First-principles data

Within PBEsol, the neutral V_Al defect (5-fold site) in ordered BaIn₂.₅Al₁.₅ (P4̄m2, no. 115) (30-atom simulation cell) is found to have a density of states within about 0.4 eV of the Fermi level of 0.352 states/eV per atom. Within MGGAC, ScGeBiTe4 (R3m) is found to have a calculated band gap of 1.05 eV. Within PBEsol, a (010)-oriented surface of imiterite HgAg₂S₂ (15.7 Å thick layer) is found to have a surface energy of 0.47 J/m2. Within r²SCAN, the neutral W_Si defect (next to 1 Nb, 5 Si, 3 Ta and 1 W) in WNbTaSi₆ (Fmm2, no. 42) (relative to the pure elements, supercell of 27 atoms) is found to have a formation energy of 2.79 eV. Within LDA, Ni₂Ti₃Zr₂ (C2/m, no. 12) is found to have a density of states within about 0.2 eV of the Fermi level of 1.245 states/eV per atom. EuCd2Sb2 (P-3m1) was studied in HSE06 (remark: doubtful), where its calculated band gap equals 0.29 eV. Experimentally, it has a band gap of 0.52 eV (4 K, infrared transmission edge). Al₃TiZr₂ (P6₃/mmc, no. 194) was studied in r²SCAN, where its lattice constant a equals 5.414 Å and its lattice constant c equals 8.700 Å. Within PBEsol, the neutral Vac_V defect (site 1 of 4) in AlV₁₅ (Pm3̄m, no. 221) (32-atom supercell, Al-rich conditions) is found to have a formation energy of 2.49 eV. Within LDA, AlZr₂Hf₄As₂ (Amm2, no. 38) is found to have a density of states within about 0.4 eV of the Fermi level of 0.457 states/eV per atom. Within HSE06, orthorhombic CaZrO3 (Pnma) is found to have a calculated widest gap near the Fermi level of 5.694 eV and a calculated gap between filled and empty levels of 5.694 eV. AlTiBr₆ (R3̄, no. 148) was studied in PBEsol, where its volume equals 25.1 Å³/atom. A (112̄0)-oriented surface of Sn₂Pd₃Sc₂ (R3m, no. 160) (4.5 Å thick layer) was studied in HISS (remark: doubtful: it includes the strain energy of another functional's geometry), where its surface energy equals 1.26 J/m2.